DFT results

orthorhombic CuSiO₃ (Cmcm, orthorhombic) by r²SCANh → E_g (r2SCANh) 3.09 eV, ΔE_g (smallest vertical gap minus band gap, r²SCANh) 0.24 eV; vs experimental value: CuSiO3 (dehydrated dioptase, R-3): band gap 3.52 eV (powder, 300 K, UV-VIS reflectance)
monoclinic Sc₂Fe₂CoRu (C2/m, monoclinic), double counting: fixed, bands: r2scan, kelvin: 600 by r²SCAN+DMFT at 600 K with a fixed double counting → magnetic-ion character at the poorer band edge in DMFT, set to 0 if gapless or if a wide band determines the gap 0.00 %
orthorhombic BaTe₂O₇ (Imma, orthorhombic) by DD-RSH-CAM with spin-orbit coupling → theoretical difference between the lowest direct and fundamental band gaps (E_dir − E_g) in DD-RSH-CAM 0.14 eV
ZB InP by r²SCAN+rVV10 → total magnetic moment per atom 0.00 μB/atom
cubic La₂MgAl (Fm3̄m, cubic) by DFT-r2SCAN → enthalpy of formation -0.27 eV atom⁻¹
monoclinic Ba₅GeN₂ (Pm, monoclinic), spin polarisation off by DFT-r2SCAN → volume per atom 35.1 Å³ per atom
triclinic CuMoO₃ (P1̄, triclinic) by DFT-r2SCAN → density 5.21 g/cc, energy above the convex hull of competing phases 89 meV/atom, atomisation energy per atom 5.18 eV atom⁻¹
orthorhombic Co₂HfSnO₆ (Pba2, orthorhombic) by r²SCAN+U+rVV10 → volume per atom 11.6 Å³ per atom
CaLa2ZrSe6 (Pnnm) by DFT-r2SCAN → theoretical E_g^dir 0.35 eV
orthorhombic Ca₂ZrS₄ (Cmmm, orthorhombic), substrate: SrTiO3(001) by r²SCAN+rVV10 → ε_misfit on SrTiO₃(001) (best simple lattice match) 1.2 %, smallest commensurate supercell area on SrTiO₃(001) with strain ≤ 2% 61 Å²
orthorhombic ZnTi₂GeS₆ (Imma, orthorhombic) by r²SCAN+rVV10 → total magnetic moment per atom 0.00 μB/atom
tetragonal Ir₄GaAl₂ (I4/mmm, tetragonal) by DFT-r2SCAN → enthalpy of formation -0.64 eV atom⁻¹
orthorhombic MgFe₂Ni₃Sb₃ (Imm2, orthorhombic) by r²SCAN, by a search for non-collinear orders → total magnetic moment allowing for noncollinear order 6.62 μB per formula unit
tetragonal Fe₆Ni₂N (P4/mmm, tetragonal) by DFT-r2SCAN → enthalpy of formation 0.03 eV atom⁻¹
trigonal Cd₃SnP₂S₂ (P3m1, trigonal) by r²SCAN+rVV10 → volume per atom 26.0 Å³ per atom
K2Pt (P63/mmc) by r²SCAN+rVV10 → enthalpy of formation 0.03 eV atom⁻¹